DFT results

hexagonal MgZn6In (space group P-6m2) was studied in r2SCAN+rVV10, where its density of states N(E) averaged over approximately EF ± 0.2 eV equals 0.305 states/eV per atom.
Within r2SCAN, hexagonal Hf2InN (space group P63/mmc) is found to have a heat of formation of -1.1 eV per atom.
orthorhombic ZrPtZn2 (space group Cmcm) was studied in PBEsol, where its calculated density equals 10.75 g/cm3, its mean NN distance equals 2.600 Å, its a equals 5.601 Å, its lattice parameter b equals 10.89 Å, its cell parameter along the c axis equals 4.224 Å and its average of the 12 shortest interatomic distances from the Zn site equals 2.852 Å.
tetragonal PtCuNi2 (space group P4/mmm) was studied in r2SCAN+rVV10, where its net magnetization equals 0.4 Bohr magnetons per atom.
Within r2SCAN, orthorhombic In3AlN2P2 (space group Amm2) is found to have a volume of 19 Å³/atom.
Experimentally, unstrained InGaZnO4 (R-3m) has a band gap of 3.27 eV (powder, optical gap). Within r2SCAN, rhombohedral indium gallium zinc oxide (space group R3m) ([0001]–[11-20] shear strain: +4.5%) is found to have a calculated min. direct gap of 1.698 eV.
Within TM, ZrVRu2 (space group Fm-3m) is found to have a density of states N(E) averaged over approximately EF ± 0.2 eV of 1.110 states/eV per atom and a mean carrier speed at the Fermi energy of 2.453 10⁵ m/s.
AuAs (space group Imma) (on the lattice of AuP) was studied in HSE06 (remark: doubtful), where its calculated min. direct gap equals 0.573 eV.